{"formula": "InMnGaCl6", "sg": "P312, No. 149", "case": "FM", "xc": "GGA-PBEsol", "lattice parameter a [Å]": 6.333, "lattice parameter c [Å]": 6.858, "D_calc [g/cc]": 3.152, "mean NN distance [Å]": 2.476}
{"formula": "H2CdF4", "sg": "C2/m, No. 12", "case": "under an applied pressure of 5 GPa", "xc": "GGA-PBEsol", "lattice parameter a [Å]": 9.341, "cell length b [Å]": 3.825, "lattice parameter c [Å]": 3.792, "D_calc [g/cc]": 4.738, "mean NN distance [Å]": 1.298, "shortest Cd nearest-neighbour distance [Å]": 2.264}
{"formula": "Mn2FeGe", "sg": "P4/mmm, No. 123", "xc": "GGA-PBEsol", "lattice parameter a [Å]": 3.627, "lattice parameter c [Å]": 3.539, "D_calc [g/cc]": 8.503, "mean NN distance [Å]": 2.534}
{"formula": "ScPdCu3Ni", "sg": "R3m, No. 160", "case": "(0001) plane strained biaxially by +1%", "xc": "r²SCAN", "lattice parameter a [Å]": 4.861, "lattice parameter c [Å]": 11.77, "D_calc [g/cc]": 8.287, "mean NN distance [Å]": 2.547, "shortest Sc nearest-neighbour distance [Å]": 2.809, "longest Sc–neighbour distance in the first coordination sphere [Å]": 2.970}
{"formula": "C7H6Cl4N2O2", "sg": "Cc, No. 9", "xc": "HSE06+D3", "lattice parameter a [Å]": 5.645, "cell length b [Å]": 17.64, "lattice parameter c [Å]": 11.31, "D_calc [g/cc]": 1.726, "mean NN distance [Å]": 1.267, "interaxial angle β in the conventional cell [°]": 93.82}
{"formula": "C20H12F2N4O4", "sg": "C2/c", "experiment": "a = 10.8, b = 9.616, c = 17.421 Å (single crystal, 293 K, single-crystal diffraction, on the paper's own axes)", "xc": "rVV10", "lattice parameter a [Å]": 10.23, "cell length b [Å]": 9.594, "lattice parameter c [Å]": 17.19, "D_calc [g/cc]": 1.634, "mean NN distance [Å]": 1.187, "interaxial angle β in the conventional cell [°]": 98.78}
{"formula": "MnFePt2Ni4", "sg": "Pmm2, No. 25", "case": "(001) plane strained biaxially by +0.8%", "xc": "GGA-PBEsol", "lattice parameter a [Å]": 3.652, "cell length b [Å]": 3.696, "lattice parameter c [Å]": 7.202, "D_calc [g/cc]": 12.57, "mean NN distance [Å]": 2.522, "shortest Ni nearest-neighbour distance [Å]": 2.485}
{"formula": "Nb2Mo5", "sg": "I4/mmm, No. 139", "case": "uniaxial [110] strain of +0.8%", "xc": "r²SCAN", "lattice parameter a [Å]": 3.192, "lattice parameter c [Å]": 22.37, "D_calc [g/cc]": 9.696, "mean NN distance [Å]": 2.736, "shortest Nb nearest-neighbour distance [Å]": 2.766, "longest Nb–neighbour distance in the first coordination sphere [Å]": 2.810}
{"formula": "C4H4As8", "sg": "P21/c, No. 14", "xc": "r2SCAN+D3(BJ)", "lattice parameter a [Å]": 9.491, "cell length b [Å]": 6.211, "lattice parameter c [Å]": 12.43, "D_calc [g/cc]": 3.786, "mean NN distance [Å]": 1.625, "interaxial angle β in the conventional cell [°]": 128.7}
{"formula": "Mg2HfBiO6", "sg": "R3, No. 146", "xc": "r²SCAN", "lattice parameter a [Å]": 5.364, "lattice parameter c [Å]": 14.35, "D_calc [g/cc]": 7.411, "mean NN distance [Å]": 2.056}
{"formula": "ZrPd8", "sg": "I4/mmm, No. 139", "case": "under an applied pressure of 2 GPa", "xc": "r²SCAN", "lattice parameter a [Å]": 8.355, "lattice parameter c [Å]": 3.947, "D_calc [g/cc]": 11.36, "mean NN distance [Å]": 2.781, "shortest Pd nearest-neighbour distance [Å]": 2.778, "longest Pd–neighbour distance in the first coordination sphere [Å]": 2.798}
{"formula": "Zr2AuAl3", "sg": "R-3m, No. 166", "xc": "r²SCAN", "lattice parameter a [Å]": 5.342, "lattice parameter c [Å]": 12.85, "D_calc [g/cc]": 7.222, "mean NN distance [Å]": 2.795}
{"formula": "Ir3Fe3Pd", "sg": "Cmcm, No. 63", "case": "under an applied pressure of 9 GPa", "xc": "r²SCAN", "lattice parameter a [Å]": 3.816, "cell length b [Å]": 24.98, "lattice parameter c [Å]": 3.843, "D_calc [g/cc]": 15.42, "mean NN distance [Å]": 2.550, "shortest Pd nearest-neighbour distance [Å]": 2.551}
{"formula": "Ti7Mo6", "sg": "R-3m, No. 166", "case": "(0001) plane strained biaxially by -0.75%", "xc": "r²SCAN", "lattice parameter a [Å]": 5.108, "lattice parameter c [Å]": 28.63, "D_calc [g/cc]": 7.014, "mean NN distance [Å]": 2.656, "shortest Ti nearest-neighbour distance [Å]": 2.405, "longest Ti–neighbour distance in the first coordination sphere [Å]": 3.196}
{"formula": "GdY3Cu2O8", "sg": "Amm2, No. 38", "case": "uniaxial [010] strain of +1%", "xc": "GGA-PBEsol", "lattice parameter a [Å]": 5.403, "cell length b [Å]": 5.471, "lattice parameter c [Å]": 11.60, "D_calc [g/cc]": 6.577, "mean NN distance [Å]": 2.100, "shortest O nearest-neighbour distance [Å]": 1.922}
{"formula": "V5Ru4Co", "sg": "P4/mmm, No. 123", "case": "(001) plane strained biaxially by -2.25%", "xc": "r²SCAN", "lattice parameter a [Å]": 2.926, "lattice parameter c [Å]": 15.18, "D_calc [g/cc]": 9.170, "mean NN distance [Å]": 2.550, "shortest Co nearest-neighbour distance [Å]": 2.504, "longest Co–neighbour distance in the first coordination sphere [Å]": 2.950}
{"formula": "Pt3BiSb2", "sg": "Cmcm, No. 63", "xc": "r²SCAN", "lattice parameter a [Å]": 12.75, "cell length b [Å]": 7.342, "lattice parameter c [Å]": 5.535, "D_calc [g/cc]": 13.30, "mean NN distance [Å]": 2.765}
{"formula": "thiourea (thiocarbamide) phase VI", "sg": "Pnma, No. 62", "case": "under an applied pressure of 1 GPa", "xc": "r2SCAN+D3(BJ)", "lattice parameter a [Å]": 6.923, "cell length b [Å]": 24.61, "lattice parameter c [Å]": 5.490, "D_calc [g/cc]": 1.621, "mean NN distance [Å]": 1.140, "shortest S nearest-neighbour distance [Å]": 1.707}
{"formula": "HfZr2O", "sg": "C2, No. 5", "case": "under an applied pressure of 3 GPa", "xc": "r²SCAN", "lattice parameter a [Å]": 5.561, "cell length b [Å]": 9.705, "lattice parameter c [Å]": 5.130, "D_calc [g/cc]": 9.045, "mean NN distance [Å]": 2.238, "shortest Zr nearest-neighbour distance [Å]": 2.252}
{"formula": "ordered W0.5Mo0.5S1.5Te0.5", "case": "freestanding sheet", "xc": "r²SCAN", "lattice parameter a [Å]": 3.270, "cell length b [Å]": 5.639, "mean NN distance [Å]": 2.456, "vertical distance between the top and bottom atoms [Å]": 3.489, "shortest S nearest-neighbour distance [Å]": 2.395, "longest S–neighbour distance in the first coordination sphere [Å]": 2.429}
{"formula": "Mg5VO6", "sg": "C2/m, No. 12", "xc": "r²SCAN", "lattice parameter a [Å]": 5.168, "cell length b [Å]": 8.955, "lattice parameter c [Å]": 5.166, "D_calc [g/cc]": 3.955, "mean NN distance [Å]": 2.085, "interaxial angle β in the conventional cell [°]": 109.5}
{"formula": "carbon dioxide", "sg": "Pnma, No. 62", "xc": "HSE06+D3", "remark": "doubtful: two programs disagree under rVV10", "lattice parameter a [Å]": 9.169}
{"formula": "TeAs2", "sg": "P-3m1, No. 164", "case": "under an applied pressure of 1 GPa", "xc": "r2SCAN+D3(BJ)", "lattice parameter a [Å]": 3.908, "lattice parameter c [Å]": 16.41, "D_calc [g/cc]": 6.371, "mean NN distance [Å]": 2.706, "shortest Te nearest-neighbour distance [Å]": 2.784, "longest Te–neighbour distance in the first coordination sphere [Å]": 2.944}
{"formula": "Ba7Sb3N2", "sg": "I4/mmm, No. 139", "case": "under an applied pressure of 3 GPa", "xc": "r²SCAN", "lattice parameter a [Å]": 5.255, "lattice parameter c [Å]": 28.72, "D_calc [g/cc]": 5.672, "mean NN distance [Å]": 2.924, "shortest Ba nearest-neighbour distance [Å]": 2.628, "longest Ba–neighbour distance in the first coordination sphere [Å]": 2.978}